We ran WC on α-Ca (uniaxially strained by -1.5% along [111]) and found that its basal-plane ρλ is 12.32 10⁻¹⁶ Ω m² and its ρλ product along [001] is 13.02 10⁻¹⁶ Ω m². We ran LDA on CsSnBr3 (I4/mcm, no. 140) and found that its mean atomic volume is 36.2 Å³ per atom. When K2GaCoO4 (Pm, no. 6) (constrained to the K2AuCoO4 lattice) is calculated with LC-ωPBE, the maximum spin magnetic moment on a single atom is 1.835 μ_B. We ran PET-OMat-S (machine-learned potential) on MgTe (R3m, no. 160) ((0001)-plane biaxial strain: -0.5%) and found that its mean atomic volume is 34.3 Å³ per atom. Experiment gives unstrained MgTe (P63mc) a volume of 33.00 Å³/atom (diffraction). When Al5N2P2As (Imm2) is calculated with r²SCAN, the electron effective mass is 0.40 m_e. When Li5NCl2 (Immm, no. 71) is calculated with PBEsol, the mean atomic volume is 15.1 Å³ per atom. We ran PBEsol on Rb2InBiBr4Cl2 (P1, no. 1) (remark: doubtful) and found that its static dielectric constant κ is 16.5. When Li4CaP2 (R-3m) is calculated with PBEsol, the volumetric mass density is 1.904 g/cm3, the mean distance to the closest neighbouring atom is 2.545 Å, the cell parameter a is 4.193 Å, the c-axis lattice parameter is 22.31 Å and the avg. NN distance at the P site (10 neighbors) is 2.706 Å. We ran HISS+SOC on WMoRuNi (Pmm2, no. 25) and found that its mean atomic volume is 13.6 Å³ per atom. When Zr5Co4Cu (P4/mmm, no. 123) is calculated with SG4, the C33 is 220.4 GPa, the C44 is 35.90 GPa, the Poisson's ratio (Voigt–Reuss–Hill average) is 0.383, the polycrystalline longitudinal sound velocity is 5.115 km/s, the S-wave velocity of the polycrystalline material is 2.225 km/s and the elastic Debye temperature θD is 298.6 K. When Ta4Nb4MnFe (Cmmm, no. 65) (uniaxially strained by +2.4% along [010]) is calculated with r²SCAN+SOC, the mean atomic volume is 16.5 Å³ per atom. We ran PBEsol on Pt3PdSi2 (C222, no. 21) and found that its intrinsic resistivity at 300 K is 5.0 μΩ-cm. When Mg2CdN2 (I4/mmm, no. 139) is calculated with PBEsol, the mean atomic volume is 12.8 Å³ per atom. When Ta2AuMg (P4/mmm, no. 123) is calculated with PET-OMat-S (machine-learned potential), the C44 is 94.24 GPa, the Poisson's ratio (Voigt–Reuss–Hill average) is 0.350, the polycrystalline longitudinal sound velocity is 3.665 km/s, the S-wave velocity of the polycrystalline material is 1.760 km/s and the elastic Debye temperature θD is 223.6 K. When ordered Mg0.5Zn0.5O (R3m, no. 160) ((10-10) biaxial strain, ε∥ = +3.6%, ε⊥ = 0) is calculated with r²SCAN, the strain-induced change in total energy is 28.22 meV per atom and the average in-plane normal stress (+ tensile, − compressive) is 10.01 GPa. We ran r²SCAN on In3NAs2 (P3m1, no. 156) and found that its volumetric mass density is 5.906 g/cm3, its mean distance to the closest neighbouring atom is 2.416 Å, its cell parameter a is 4.054 Å, its c-axis lattice parameter is 20.08 Å and its avg. NN distance at the As site (4 neighbors) is 2.583 Å. We ran LDA on hexagonal Ga2S3 (P61) (-1% biaxial strain in the (0001) plane) and found that its calculated band gap is 1.63 eV. Experiment gives unstrained Ga2S3 (Cc) a band gap of 3.4 eV. When RbCaH2F (P4/mmm) is calculated with r²SCAN+D4, the lowest optical-branch frequency at the BZ center (negative for an imaginary mode) is 74.91 cm^-1, the direction-averaged optical dielectric constant is 2.650, the zero-frequency electronic refractive index (directional average) is 1.628 and the ne − no is -0.032. We ran PBEsol on CdZn2S2Se (I-4m2) (at 3 GPa) and found that its lowest optical-branch frequency at the BZ center (negative for an imaginary mode) is 55.77 cm^-1, its orientation-averaged phonon thermal conductivity at 300 K is 10.79 W m⁻¹ K⁻¹, its κL (⊥ c, 300 K) is 11.90 W m⁻¹ K⁻¹ and its orientation-averaged phonon thermal conductivity at 300 K for isotopically pure material is 11.19 W m⁻¹ K⁻¹. When La3Tl3Se2STe3 (Cm) is calculated with optB88-vdW (remark: doubtful), the electron effective mass is 1.29 m_e. When CrMn2Ni (P4/mmm, no. 123) is calculated with LDA (remark: doubtful), the density of states within about 0.2 eV of the Fermi energy is 1.112 states/eV per atom, the mean magnitude of the group velocity on the Fermi surface is 1.938 10⁵ m/s, the DOS spin polarization near EF is -14.81 % and the maximum spin magnetic moment on a single atom is 2.800 μ_B. We ran r²SCAN on CdSe (P3121) and found that its calculated smallest valence-to-conduction band gap at the same k-point is 0.802 eV. As measured, CdSe (P63mc) has a band gap of 1.74 eV (300 K). We ran r²SCAN on InAlPAs (P3m1, no. 156) (pressure: 2 GPa) and found that its cell parameter a is 4.048 Å, its c-axis lattice parameter is 6.659 Å, its volumetric mass density is 4.353 g/cm3, its mean distance to the closest neighbouring atom is 2.418 Å, its minimum first-shell coordination distance d_min of Al is 2.349 Å and its longest center-to-vertex distance in the Al coordination polyhedron is 2.463 Å. We ran HSE06 on CuAuBi3 (P21/m, no. 11) and found that its formation energy per atom is 0.06 eV/atom.